NiCo2Fe6Mn6 (No. 8) was studied in RPA@r2SCAN (remark: doubtful: it includes the strain energy of another functional's geometry), where its energy of mixing ΔE_mix (reference states: Mn2Fe2Ni and Mn2Fe2Co, both in space group R3m) equals 7.261 meV/atom. Within r²SCAN, tellurium-site phosphorus (next to 6 Ca) in Ca2SrTe3 (No. 164) (8.33% P) is found to have a net magnetic moment of the simulation cell (spin only) of 1 Bohr magnetons. Within revTPSS, the (110) surface of In2PAs (Pmn21) (8.2 Å film) is found to have a VBM depth below vacuum of 4.88 eV. the AlCu2 (11-20) surface (No. 164) (8.2 Å film) was studied in LDA (remark: doubtful), where its density of electronic states g(E) within roughly 0.2 eV on either side of the Fermi level equals 0.387 states/eV per atom. Within r²SCAN, Cu substituting for Ir in MoIr3 (P63/mmc) (1 in 18) is found to have a density of electronic states g(E) within roughly 0.4 eV on either side of the Fermi level of 0.621 states/eV per atom. The (100) surface of Zr4NiCu (I422) (13.1 Å film) was studied in r²SCAN, where its surface energy σ equals 1.90 J/m². Neutral nitrogen in an interstitial position in Zr5HfC5 (No. 2) (33-atom cell) was studied in r²SCAN, where its density of electronic states g(E) within roughly 0.4 eV on either side of the Fermi level equals 0.233 states/eV per atom. A neutral vacancy on the zirconium sublattice (site 1 of 2) in GaCuZr (No. 187) (36-atom cell, from the pure elements) was studied in GGA-PBEsol, where its formation energy equals 3.76 eV. The (100) surface of SiSn (Pmna) (6.3 Å film, hydrogen-capped) was studied in GGA-PBEsol, where its E_vac − E_CBM equals 3.64 eV. When Be2MgN2 (P-3m1) is measured, the volume is 7.70 Å³/atom (diffraction). Within r2SCAN+D3(BJ)-ATM, Be2MgN2 (No. 164) is found to have a volume of 7.5 Å³/atom. Tantalum-site niobium in GaNi6Ta (No. 123) (1 in 4) was studied in PET-OMat-S (machine-learned potential), where its substitution energy E_sub equals 0.39 eV. Vanadium-site copper in AlV2C MAX phase (No. 194) (1 in 16) was studied in GGA-PBEsol, where its substitution energy E_sub equals 2.64 eV. the GaIn4Hf2 (1 0 0) surface (No. 127) (15.0 Å film) was studied in r²SCAN, where its average nearest-neighbor distance equals 2.905 Å, its film thickness (nucleus to nucleus) equals 14.31 Å and its smallest interatomic separation equals 2.793 Å. A neutral Li vacancy in Cs2LiPO4 (Cmc21) (32-atom cell, from the pure elements) was studied in GGA-PBEsol, where its formation energy equals 4.62 eV. Within DD-PBE0, Sr2MgSb2 (Cmc21) is found to have a calculated energy gap of 1.21 eV. Within rVV10, Sb substituting for Te in 1T-SiTe2 (P-3m1) (1 in 36) (remark: doubtful) is found to have a density of electronic states g(E) within roughly 0.4 eV on either side of the Fermi level of 0.517 states/eV per atom. Mercury-site tungsten in SnHgCu2Te4 (No. 121) (1 in 4) was studied in SOGGA (remark: doubtful: the moment doesn't fit the electron count, so bands are partly filled on this k-mesh), where its net magnetic moment of the simulation cell (spin only) equals 0.991 Bohr magnetons and its maximum local spin moment equals 0.619 Bohr magnetons. Within SevenNet-l3i5 (machine-learned potential), the (100) surface of Mg2LaPt2 (I4/mmm) (4.1 Å film) is found to have a surface energy σ of 0.74 J/m². Within GGA-PBEsol, a neutral vacancy on the magnesium sublattice in MgRbCl3 (No. 194) (40-atom cell, from the pure elements) is found to have a formation energy of 7.57 eV. ReUB4 (No. 65) was studied in r2SCAN+SOC (remark: doubtful: it includes the strain energy of another functional's geometry), where its ΔHf equals -0.59 eV per atom. Within PBEsol0, OsRb2O4 (No. 121) is found to have a volume of 24.6 Å³/atom. Within r²SCAN, Cu2AgAsSe2S2 (No. 42) is found to have a lattice parameter a of 8.012 Å, a unit cell dimension b of 7.999 Å, a c-axis lattice parameter of 10.49 Å, a density of 5.253 g/cc, an average nearest-neighbor distance of 2.330 Å and a S–neighbour distance averaged over the 4 closest atoms of 2.341 Å. Within r²SCAN, boron-site beryllium in BaB2VO6 (No. 148) (1 in 8) is found to have a lattice parameter a of 5.016 Å, a c-axis lattice parameter of 16.31 Å, an average distance from the dopant site to its 3 nearest neighbors of 1.515 Å and a relative variation of the volume per atom of 0.514 %. Ga2MgSiAs4 (No. 121) was studied in SCAN, where its calculated energy gap equals 1.10 eV.